DFT results

compound & symmetry & system & method & remark & result & expt. \\
\hline
layered α-LiAlO₂ & - & temperature: 300 & r2SCAN & - & lattice thermal conductivity in its best direction at 300 K by the Boltzmann equation in r2SCAN 30.38 W/(m K); mean lattice thermal conductivity with one isotope of each element at 300 K by the Boltzmann equation in r2SCAN 24.83 W/(m K); share of the heat-carrying phonons' scattering that is by four-phonon collisions at 300 K by the Boltzmann equation in r2SCAN 15.3 %; free path beyond which half of the heat is carried at 300 K by the Boltzmann equation in r2SCAN 15.8 nm; lattice thermal conductivity along a at 300 K by the Boltzmann equation in r2SCAN 30.38 W/(m K); lattice thermal conductivity along b at 300 K by the Boltzmann equation in r2SCAN 30.38 W/(m K) & LiAlO2 (P41212): thermal conductivity = 13.5 W/(m K) (300 K, experimental value quoted from Ortiz et al.) \\
tetragonal TaP & I4₁md & temperature: 300 & r2SCAN & without scattering by electrons; metallic, and in good metals electrons carry most of the heat; the lattice part leaves out scattering by electrons, so may be too high & lattice thermal conductivity in its best direction at 300 K by the Boltzmann equation in r2SCAN 202.75 W/(m K); mean lattice thermal conductivity with one isotope of each element at 300 K by the Boltzmann equation in r2SCAN 163.91 W/(m K); lattice thermal conductivity along a at 300 K by the Boltzmann equation in r2SCAN 202.75 W/(m K); lattice thermal conductivity along b at 300 K by the Boltzmann equation in r2SCAN 202.75 W/(m K); lattice thermal conductivity along c at 300 K by the Boltzmann equation in r2SCAN 86.21 W/(m K) & - \\
SnGe5Si4 & P1 & - & r2SCAN & - & lattice thermal conductivity in its best direction at 300 K by the Boltzmann equation in r2SCAN 26.63 W/(m K) & - \\
orthorhombic Sc₂Sn₃TeO₁₂ & Cmmm & temperature: 300 & r2SCAN & - & lattice thermal conductivity in its best direction at 300 K by the Boltzmann equation in r2SCAN 26.45 W/(m K); mean lattice thermal conductivity with one isotope of each element at 300 K by the Boltzmann equation in r2SCAN 23.13 W/(m K); share of the heat-carrying phonons' scattering that is by four-phonon collisions at 300 K by the Boltzmann equation in r2SCAN 2.9 %; free path beyond which half of the heat is carried at 300 K by the Boltzmann equation in r2SCAN 90.3 nm; lattice thermal conductivity along a at 300 K by the Boltzmann equation in r2SCAN 23.29 W/(m K); lattice thermal conductivity along b at 300 K by the Boltzmann equation in r2SCAN 17.82 W/(m K) & - \\
orthorhombic NaAlSb₄ & Pnma & temperature: 300 & r2SCAN+rVV10 & - & lattice thermal conductivity in its best direction at 300 K by the Boltzmann equation in r2SCAN 1.62 W/(m K); mean lattice thermal conductivity with one isotope of each element at 300 K by the Boltzmann equation in r2SCAN 0.87 W/(m K); share of the heat-carrying phonons' scattering that is by four-phonon collisions at 300 K by the Boltzmann equation in r2SCAN 19.2 %; free path beyond which half of the heat is carried at 300 K by the Boltzmann equation in r2SCAN 9.0 nm; lattice thermal conductivity along a at 300 K by the Boltzmann equation in r2SCAN 0.49 W/(m K); lattice thermal conductivity along b at 300 K by the Boltzmann equation in r2SCAN 1.62 W/(m K) & - \\
monoclinic MgBe₄S₅ & P2₁ & temperature: 300 & r2SCAN+rVV10 & - & lattice thermal conductivity in its best direction at 300 K by the Boltzmann equation in r2SCAN 32.54 W/(m K); mean lattice thermal conductivity with one isotope of each element at 300 K by the Boltzmann equation in r2SCAN 29.67 W/(m K); share of the heat-carrying phonons' scattering that is by four-phonon collisions at 300 K by the Boltzmann equation in r2SCAN 4.2 %; free path beyond which half of the heat is carried at 300 K by the Boltzmann equation in r2SCAN 233.5 nm; lattice thermal conductivity along a at 300 K by the Boltzmann equation in r2SCAN 27.69 W/(m K); lattice thermal conductivity along b at 300 K by the Boltzmann equation in r2SCAN 32.54 W/(m K) & - \\
rhombohedral YBe₃O₃F₃ & R3 & temperature: 300, grain: 20 & r2SCAN & - & lattice thermal conductivity in its best direction at 300 K by the Boltzmann equation in r2SCAN 11.19 W/(m K); mean lattice thermal conductivity with one isotope of each element at 300 K by the Boltzmann equation in r2SCAN 9.69 W/(m K); share of the heat-carrying phonons' scattering that is by four-phonon collisions at 300 K by the Boltzmann equation in r2SCAN 4.5 %; free path beyond which half of the heat is carried at 300 K by the Boltzmann equation in r2SCAN 11.6 nm; lattice thermal conductivity along a at 300 K by the Boltzmann equation in r2SCAN 11.19 W/(m K); lattice thermal conductivity along b at 300 K by the Boltzmann equation in r2SCAN 11.19 W/(m K) & - \\
tetragonal Tb₂MnO₄(PO₄) & I4̄m2 & temperature: 300 & r2SCAN+rVV10 & without scattering by spins & lattice thermal conductivity in its best direction at 300 K by the Boltzmann equation in r2SCAN 11.71 W/(m K); mean lattice thermal conductivity with one isotope of each element at 300 K by the Boltzmann equation in r2SCAN 10.16 W/(m K); lattice thermal conductivity along a at 300 K by the Boltzmann equation in r2SCAN 9.37 W/(m K); lattice thermal conductivity along b at 300 K by the Boltzmann equation in r2SCAN 9.37 W/(m K); lattice thermal conductivity along c at 300 K by the Boltzmann equation in r2SCAN 11.71 W/(m K) & - \\
tetragonal NdCdPO & P4/nmm & temperature: 300 & r2SCAN & - & lattice thermal conductivity in its best direction at 300 K by the Boltzmann equation in r2SCAN 7.26 W/(m K); mean lattice thermal conductivity with one isotope of each element at 300 K by the Boltzmann equation in r2SCAN 5.93 W/(m K); share of the heat-carrying phonons' scattering that is by four-phonon collisions at 300 K by the Boltzmann equation in r2SCAN 10.9 %; free path beyond which half of the heat is carried at 300 K by the Boltzmann equation in r2SCAN 19.2 nm; lattice thermal conductivity along a at 300 K by the Boltzmann equation in r2SCAN 7.26 W/(m K); lattice thermal conductivity along b at 300 K by the Boltzmann equation in r2SCAN 7.26 W/(m K) & - \\
trigonal ZrSn₂O₆ & P3̄1m & - & r2SCAN & - & lattice thermal conductivity in its best direction at 300 K by the Boltzmann equation in r2SCAN 17.68 W/(m K) & - \\
monoclinic Cs₂HgCd₄SnSe₈ & C2/c & temperature: 300 & r2SCAN+rVV10 & - & lattice thermal conductivity in its best direction at 300 K by the Boltzmann equation in r2SCAN 0.28 W/(m K); mean lattice thermal conductivity with one isotope of each element at 300 K by the Boltzmann equation in r2SCAN 0.26 W/(m K); share of the heat-carrying phonons' scattering that is by four-phonon collisions at 300 K by the Boltzmann equation in r2SCAN 30.9 %; free path beyond which half of the heat is carried at 300 K by the Boltzmann equation in r2SCAN 2.9 nm; lattice thermal conductivity along a at 300 K by the Boltzmann equation in r2SCAN 0.28 W/(m K); lattice thermal conductivity along b at 300 K by the Boltzmann equation in r2SCAN 0.28 W/(m K) & - \\
Mg4ZrN4 & Cmcm & temperature: 300 & r2SCAN & - & lattice thermal conductivity in its best direction at 300 K by the Boltzmann equation in r2SCAN 21.98 W/(m K); mean lattice thermal conductivity with one isotope of each element at 300 K by the Boltzmann equation in r2SCAN 19.65 W/(m K); share of the heat-carrying phonons' scattering that is by four-phonon collisions in r2SCAN at 300 K 2 %; free path beyond which half of the heat is carried at 300 K by the Boltzmann equation in r2SCAN 92.1 nm; lattice thermal conductivity along a at 300 K by the Boltzmann equation in r2SCAN 18.83 W/(m K); lattice thermal conductivity along b at 300 K by the Boltzmann equation in r2SCAN 16.35 W/(m K) & - \\
hexagonal SmIn₂Ga₃O₉ & P6₃cm & temperature: 300 & r2SCAN & - & lattice thermal conductivity in its best direction at 300 K by the Boltzmann equation in r2SCAN 13.36 W/(m K); mean lattice thermal conductivity with one isotope of each element at 300 K by the Boltzmann equation in r2SCAN 11.66 W/(m K); share of the heat-carrying phonons' scattering that is by four-phonon collisions at 300 K by the Boltzmann equation in r2SCAN 5.0 %; free path beyond which half of the heat is carried at 300 K by the Boltzmann equation in r2SCAN 97.0 nm; lattice thermal conductivity along a at 300 K by the Boltzmann equation in r2SCAN 10.49 W/(m K); lattice thermal conductivity along b at 300 K by the Boltzmann equation in r2SCAN 10.49 W/(m K) & - \\
tetragonal Ba₅SrTe₂O₁₂ & I4₁/a & temperature: 300 & r2SCAN+rVV10 & - & lattice thermal conductivity in its best direction at 300 K by the Boltzmann equation in r2SCAN 0.76 W/(m K); mean lattice thermal conductivity with one isotope of each element at 300 K by the Boltzmann equation in r2SCAN 0.71 W/(m K); share of the heat-carrying phonons' scattering that is by four-phonon collisions at 300 K by the Boltzmann equation in r2SCAN 15.6 %; free path beyond which half of the heat is carried at 300 K by the Boltzmann equation in r2SCAN 9.6 nm; lattice thermal conductivity along a at 300 K by the Boltzmann equation in r2SCAN 0.76 W/(m K); lattice thermal conductivity along b at 300 K by the Boltzmann equation in r2SCAN 0.76 W/(m K) & - \\
rhombohedral Co₃RhSn₃Ge₃Te₆ & R3̄ & temperature: 300 & r2SCAN & - & lattice thermal conductivity in its best direction at 300 K by the Boltzmann equation in r2SCAN 3.71 W/(m K); mean lattice thermal conductivity with one isotope of each element at 300 K by the Boltzmann equation in r2SCAN 3.54 W/(m K); share of the heat-carrying phonons' scattering that is by four-phonon collisions at 300 K by the Boltzmann equation in r2SCAN 5.8 %; free path beyond which half of the heat is carried at 300 K by the Boltzmann equation in r2SCAN 85.4 nm; lattice thermal conductivity along a at 300 K by the Boltzmann equation in r2SCAN 3.34 W/(m K); lattice thermal conductivity along b at 300 K by the Boltzmann equation in r2SCAN 3.34 W/(m K) & - \\
orthorhombic Ca₂GeO₄ & Pnma & - & r2SCAN & - & lattice thermal conductivity in its best direction at 300 K by the Boltzmann equation in r2SCAN 8.07 W/(m K) & - \\
rhombohedral Sb₂Te₃ & R3̄m & - & r2SCAN+rVV10 & - & lattice thermal conductivity in its best direction at 300 K by the Boltzmann equation in r2SCAN 2.05 W/(m K) & - \\
monoclinic Ca₂BiTaO₆ & P2₁ & temperature: 300 & r2SCAN & - & lattice thermal conductivity in its best direction at 300 K by the Boltzmann equation in r2SCAN 2.19 W/(m K); mean lattice thermal conductivity with one isotope of each element at 300 K by the Boltzmann equation in r2SCAN 2.02 W/(m K); share of the heat-carrying phonons' scattering that is by four-phonon collisions at 300 K by the Boltzmann equation in r2SCAN 12.3 %; free path beyond which half of the heat is carried at 300 K by the Boltzmann equation in r2SCAN 30.9 nm; lattice thermal conductivity along a at 300 K by the Boltzmann equation in r2SCAN 2.15 W/(m K); lattice thermal conductivity along b at 300 K by the Boltzmann equation in r2SCAN 2.01 W/(m K) & - \\
thortveitite (Sc₂Si₂O₇) & - & temperature: 300 & r2SCAN & - & lattice thermal conductivity in its best direction at 300 K by the Boltzmann equation in r2SCAN 11.36 W/(m K); mean lattice thermal conductivity with one isotope of each element at 300 K by the Boltzmann equation in r2SCAN 10.06 W/(m K); share of the heat-carrying phonons' scattering that is by four-phonon collisions at 300 K by the Boltzmann equation in r2SCAN 14.3 %; free path beyond which half of the heat is carried at 300 K by the Boltzmann equation in r2SCAN 43.3 nm; lattice thermal conductivity along a at 300 K by the Boltzmann equation in r2SCAN 9.94 W/(m K); lattice thermal conductivity along b at 300 K by the Boltzmann equation in r2SCAN 8.83 W/(m K) & thermal conductivity = 9.3 W/(m K) (polycrystal, 295 K, steady-state thermoreflectance) \\
trigonal InGa₂Se₄ & P3̄m1 & - & r2SCAN+rVV10 & - & lattice thermal conductivity in its best direction at 300 K by the Boltzmann equation in r2SCAN 7.74 W/(m K) & - \\
rhombohedral Ba₃LaBi₃ & R3c & temperature: 300 & r2SCAN & - & lattice thermal conductivity in its best direction at 300 K by the Boltzmann equation in r2SCAN 0.99 W/(m K); mean lattice thermal conductivity with one isotope of each element at 300 K by the Boltzmann equation in r2SCAN 0.95 W/(m K); share of the heat-carrying phonons' scattering that is by four-phonon collisions at 300 K by the Boltzmann equation in r2SCAN 10.4 %; free path beyond which half of the heat is carried at 300 K by the Boltzmann equation in r2SCAN 12.9 nm; lattice thermal conductivity along a at 300 K by the Boltzmann equation in r2SCAN 0.92 W/(m K); lattice thermal conductivity along b at 300 K by the Boltzmann equation in r2SCAN 0.92 W/(m K) & - \\
tetragonal LaBiHf₂O₇ & P4₃ & temperature: 300 & r2SCAN & - & lattice thermal conductivity in its best direction at 300 K by the Boltzmann equation in r2SCAN 1.11 W/(m K); mean lattice thermal conductivity with one isotope of each element at 300 K by the Boltzmann equation in r2SCAN 1.03 W/(m K); share of the heat-carrying phonons' scattering that is by four-phonon collisions at 300 K by the Boltzmann equation in r2SCAN 15.1 %; free path beyond which half of the heat is carried at 300 K by the Boltzmann equation in r2SCAN 2.7 nm; lattice thermal conductivity along a at 300 K by the Boltzmann equation in r2SCAN 0.98 W/(m K); lattice thermal conductivity along b at 300 K by the Boltzmann equation in r2SCAN 0.98 W/(m K) & - \\
hexagonal Be₄TeO₇ & P6₃mc & temperature: 300 & r2SCAN & - & lattice thermal conductivity in its best direction at 300 K by the Boltzmann equation in r2SCAN 59.30 W/(m K); mean lattice thermal conductivity with one isotope of each element at 300 K by the Boltzmann equation in r2SCAN 60.26 W/(m K); share of the heat-carrying phonons' scattering that is by four-phonon collisions at 300 K by the Boltzmann equation in r2SCAN 2.0 %; free path beyond which half of the heat is carried at 300 K by the Boltzmann equation in r2SCAN 215.2 nm; lattice thermal conductivity along a at 300 K by the Boltzmann equation in r2SCAN 59.30 W/(m K); lattice thermal conductivity along b at 300 K by the Boltzmann equation in r2SCAN 59.30 W/(m K) & - \\
tetragonal Be₂PoSe & I4̄2d & temperature: 300 & r2SCAN & - & lattice thermal conductivity in its best direction at 300 K by the Boltzmann equation in r2SCAN 27.41 W/(m K); mean lattice thermal conductivity with one isotope of each element at 300 K by the Boltzmann equation in r2SCAN 28.35 W/(m K); share of the heat-carrying phonons' scattering that is by four-phonon collisions at 300 K by the Boltzmann equation in r2SCAN 4.0 %; free path beyond which half of the heat is carried at 300 K by the Boltzmann equation in r2SCAN 308.1 nm; lattice thermal conductivity along a at 300 K by the Boltzmann equation in r2SCAN 24.98 W/(m K); lattice thermal conductivity along b at 300 K by the Boltzmann equation in r2SCAN 24.98 W/(m K) & - \\